Calculated properties

r²SCAN run on Zr₂N(110) surface [#141], slab thickness = 7.9 Å finished: work function = 3.18 eV
LAK run on HfTiSb [#129] finished: density of states within about 0.4 eV of the Fermi level = 0.574 states/eV per atom
r²SCAN run on Zr₂AuAg(110) surface [#99], slab thickness = 9.8 Å finished: density of states within about 0.2 eV of the Fermi level = 0.689 states/eV per atom
PBEsol run on Ti3Au4Al [I4/mmm] finished: elastic constant C13 = 144.3 GPa, elastic constant C33 = 179.5 GPa, elastic constant C44 = 73.65 GPa, largest spin moment on one atom = 0.694 μB, Poisson's ratio (Hill average) = 0.380, longitudinal speed of sound in a polycrystal = 4.148 km/s
r²SCAN run on CoPtNiSi₃(11-20) surface [#160], slab thickness = 7.4 Å finished: mean distance to the nearest neighbour = 2.259 Å, shortest distance between two atoms = 2.142 Å
HSEsol run on WMoGe4 [P4/mmm], (110) surface, 9.3 Å film (remark: doubtful: it includes the strain energy of another functional's geometry) finished: surface energy = 2.23 J/m2
r²SCAN run on Sc₃Se(001) surface [#63], slab thickness = 16.9 Å finished: surface energy = 1.50 J/m2
PBEsol run on NaAgC₂(110) surface [#123], slab thickness = 15.8 Å finished: surface energy = 0.18 J/m2
WC run on Ge₅Si₅C₂ [#156], neutral Si on the C site (4-fold site), 36-atom supercell, referenced to the pure elements (remark: doubtful: it includes the strain energy of another functional's geometry) finished: formation energy = -2.09 eV
HSE06 run on RbNaZnS₂(100) surface [#15], slab thickness = 10.1 Å finished: ionization potential = 5.50 eV
PBEsol+DMFT run on D03 Fe3Ga [Fm-3m], Ge substituting for Fe (next to 8 Fe), 8.33% Ge finished: largest lasting moment of a d shell in the paramagnet = 2.292 μB, largest instantaneous moment of a d shell = 2.589 μB
SOGGA run on Ca₂Au₃Zn₆ [#157], neutral Ca on the Zn site (8-fold site), 33-atom host supercell finished: density of states within about 0.4 eV of the Fermi level = 0.404 states/eV per atom
r²SCAN run on Ba₂HfTe₄ [#11], Sc incorporated on the Hf sublattice, 1 out of 4 (remark: doubtful) finished: substitution energy = -0.01 eV
HSE12s run on zirconium ditelluride [#186], 2D sheet, 1L finished: work function = 4.94 eV
SCAN+rVV10 run on Hf₂Ni₂GaBi [#43], Se incorporated on the Bi sublattice, 1 out of 4 (remark: doubtful: it includes the strain energy of another functional's geometry) finished: substitution energy = -0.22 eV
r²SCAN run on Hf₄C₂SiGe [#187] finished: formation energy = -0.89 eV/atom
rVV10 run on ZrPtSSe₃ [#6], neutral S on the Se site (site 3 of 3), 24-atom supercell, referenced to the pure elements finished: formation energy = -0.47 eV
r²SCAN+rVV10 run on Sn₃Te₄ [#166] finished: lattice constant a = 4.340 Å, lattice constant c = 40.98 Å
MACE-MPA-0 (machine-learned potential) run on mercury sulfide [#36] finished: volume = 27.2 Å³/atom [experiment: HgS (F-43m): volume = 25.05 Å³/atom (diffraction)]
r²SCAN+SOC run on SnSb3 [R-3m], (0001) surface, 11.0 Å film (remark: doubtful: it includes the strain energy of another functional's geometry) finished: surface energy = 0.24 J/m2
HSE06 run on cesium hydrosulfide [#87] finished: theoretical widest gap near the Fermi level = 4.610 eV, theoretical gap between filled and empty levels = 4.610 eV
PBEsol+DMFT run on Ta₄CoRu₇Al₄ [#215] finished: theoretical band gap = 0.00 eV
PET-OMat-S (machine-learned potential) run on TiPtCu₂ [#11] finished: bulk modulus = 160 GPa
r²SCAN run on Ca₅Ga(110) surface [#123], slab thickness = 10.6 Å finished: mean distance to the nearest neighbour = 3.454 Å, distance between the film's outermost nuclei = 8.326 Å, shortest distance between two atoms = 3.094 Å
rSCAN run on KAs2 [C2/m], Ba substituting for K, 1 in 12 (remark: doubtful: it includes the strain energy of another functional's geometry) finished: substitution energy = -0.34 eV
r²SCAN run on RbYIn₂I₆ [#146], neutral missing In atom (site 2 of 2), 30-atom host supercell finished: net spin moment of the cell = 1 μB, largest spin moment on one atom = 0.311 μB
AM05 run on Co₈Si [#139] finished: density of states within about 0.2 eV of the Fermi level = 1.088 states/eV per atom, spin polarisation near the Fermi level = -58.08 %, largest spin moment on one atom = 1.415 μB
WC run on TaNb₄Mn₅ [#123] finished: density of states within about 0.2 eV of the Fermi level = 0.328 states/eV per atom
r²SCAN+D3(BJ)-ATM run on Hf₂S₂SeTe [#1], neutral missing Se atom (site 2 of 2), 24-atom host supercell finished: density of states within about 0.4 eV of the Fermi level = 0.328 states/eV per atom
PBEsol run on rhenium trioxide(10-10) surface [#191], slab thickness = 9.3 Å finished: density of states within about 0.2 eV of the Fermi level = 0.368 states/eV per atom
r²SCAN run on Sr₂ZnSb₂(100) surface [#36], slab thickness = 6.9 Å finished: electron affinity = 3.17 eV
r²SCAN run on FeIr₂Ga₄ [#12] finished: density of states within about 0.4 eV of the Fermi level = 0.361 states/eV per atom, spin polarisation near the Fermi level = -36.34 %, largest spin moment on one atom = 2.734 μB